First-principles data

Q: What does HSE06+D3 give for a two-dimensional (2D) nanosheet of ScSiTe3 (space group P-31m) (2 layers)?
A: The calculated E_g is 1.28 eV.

Q: What does MGGAC give for PrAsTe (space group Pnma)?
A: The calculated E_g is 0.16 eV.

Q: What does HISS give for a (001)-oriented film of NbRh (about 11 Å thick, with Zr for the outermost Nb)?
A: The calculated E_g is 0.00 eV.

Task: estimate the hybrid DFT (HSE06) result for the (10-10) facet of CaPtSn (space group P-62m) (6.4 Å film).
Answer: calculated E_g 0.00 eV

Task: estimate the DFT (r2SCAN) result for the (010) surface of Ag2CuZn3 (space group Cmmm) (6.3 Å film).
Answer: calculated E_g 0.00 eV

Task: estimate the DFT (r2SCAN) result for the (11-20) facet of diyttrium carbide (Y2C) (space group P-3m1) (5.3 Å film).
Answer: calculated E_g 0.00 eV
Experiment gives bulk Y2C (R-3m) a band gap of 0 eV (metallic, no gap).

Task: estimate the HISS+SOC result for the (110) facet of CaYPt2 (space group P4/mmm) (12.2 Å film).
Answer: calculated E_g 0.00 eV

Q: What does mBEEF give for the (100) facet of CeAu4Zn2 (space group I4/mmm) (3.5 Å film)?
A: The calculated E_g is 0.00 eV.

Q: What does HSEsol give for the (110) facet of Hf3Mn2Pd (space group P4/mmm) (9.0 Å film)?
A: The calculated E_g is 0.00 eV.

Q: What does HISS+SOC give for Sc3Au2Al2Zn2 (space group Cm)?
A: The calculated E_g is 0.00 eV.

Q: What does hybrid DFT (HSE06) give for the (10-11) facet of hexagonal GOS (5.9 Å film)?
A: The calculated E_g is 0.84 eV.
Measurements on bulk Gd2O2S (P-3m1) find an optical gap of 4.6 eV (roughly, at an unstated temperature).

Task: estimate the DFT (LDA) result for a two-dimensional (2D) nanosheet of TiNbSe (space group P4/nmm) (1 layer).
Answer: calculated E_g 0.00 eV

Q: What does hybrid DFT (HSE06) give for the (0001) surface of Li3As (space group P63/mmc) (11.7 Å film)?
A: The calculated E_g is 1.65 eV.

Task: estimate the HSE06+D3(BJ) result for a two-dimensional (2D) nanosheet of Hf3Zr2S5Se5 (space group Cm) (2 layers).
Answer: calculated E_g 1.38 eV

Task: estimate the DFT (r2SCAN) result for A15 Mo3Ge (space group Pm-3n).
Answer: calculated E_g 0.00 eV
When Mo3Ge (Pm-3n) is measured, the band gap is 0 eV (A15, a metal, no gap).

Task: estimate the hybrid DFT (HSE06) result for SrCa5HfO8 (space group Immm).
Answer: calculated E_g 5.54 eV